First-principles data

AlO₆TiY₂ [P4/mmm, No. 123] by SevenNet-l3i5 (machine-learned potential) -> elastic constant C44 60.23 GPa, Poisson's ratio (Hill average) 0.334, longitudinal speed of sound in a polycrystal 7.618 km/s, transverse speed of sound in a polycrystal 3.803 km/s, elastic Debye temperature 571.0 K
fcc Pt by DFT-PBE -> elastic constant C44 66.29 GPa, Poisson's ratio (Hill average) 0.396, longitudinal speed of sound in a polycrystal 3.974 km/s, transverse speed of sound in a polycrystal 1.652 km/s, elastic Debye temperature 222.8 K; vs experimental value: C44 = 73.4 GPa (single crystal, 300 K, inelastic X-ray scattering), Poisson's ratio = 0.39 (fcc, 293 K), longitudinal speed of sound = 3.96 km/s (polycrystal, 293 K), transverse speed of sound = 1730 m/s (293 K), Debye temperature = 230 K (moderate-temperature value)
La₂MoN₄Ti [P6̄m2, No. 187] by PET-MAD-S 1.6 (machine-learned potential) -> elastic constant C44 96.29 GPa, Poisson's ratio (Hill average) 0.260, longitudinal speed of sound in a polycrystal 6.560 km/s, transverse speed of sound in a polycrystal 3.734 km/s, elastic Debye temperature 527.1 K
Bi₂O₂Te [I4/mmm, No. 139] by CHGNet 0.3.0 (machine-learned potential) -> elastic constant C44 1.63 GPa, Poisson's ratio (Hill average) 0.447, longitudinal speed of sound in a polycrystal 2.981 km/s, transverse speed of sound in a polycrystal 0.925 km/s, elastic Debye temperature 113.7 K
C₆Ta₅ [P6₃/mcm, No. 193] by PET-OMAD-S (machine-learned potential) -> elastic constant C44 149.6 GPa
CoNiSi₈V₂ [R3m, No. 160] by SevenNet-l3i5 (machine-learned potential) -> elastic constant C44 95.40 GPa
W5MoN6 [P-6m2] by PET-OMat-S (machine-learned potential) -> elastic constant C44 86.88 GPa, Poisson's ratio (Hill average) 0.335, longitudinal speed of sound in a polycrystal 6.064 km/s, transverse speed of sound in a polycrystal 3.022 km/s, elastic Debye temperature 463.5 K
ClOPr [P4/nmm, No. 129] by PET-OMat-S (machine-learned potential) -> elastic constant C44 26.23 GPa, Poisson's ratio (Hill average) 0.306, longitudinal speed of sound in a polycrystal 4.605 km/s, transverse speed of sound in a polycrystal 2.433 km/s, elastic Debye temperature 301.9 K
ordered Ta₀.₈Nb₀.₂C [R3̄m, No. 166] by PET-MAD-S 1.6 (machine-learned potential) -> elastic constant C44 200.2 GPa
As₄CdIn₄Se [R3m, No. 160] by MACE-MPA-0 (machine-learned potential) -> elastic constant C44 16.12 GPa, Poisson's ratio (Hill average) 0.333, longitudinal speed of sound in a polycrystal 3.763 km/s, transverse speed of sound in a polycrystal 1.882 km/s, elastic Debye temperature 202.6 K
Ce₂O₃Y [P3̄m1, No. 164] by DFT-PBEsol -> elastic constant C44 124.2 GPa, Poisson's ratio (Hill average) 0.261, longitudinal speed of sound in a polycrystal 5.981 km/s, transverse speed of sound in a polycrystal 3.403 km/s, elastic Debye temperature 463.1 K
Ba₂O₆PbZr [P4/mmm, No. 123] by MACE-MPA-0 (machine-learned potential) -> elastic constant C44 60.08 GPa, Poisson's ratio (Hill average) 0.272, longitudinal speed of sound in a polycrystal 5.536 km/s, transverse speed of sound in a polycrystal 3.100 km/s, elastic Debye temperature 408.4 K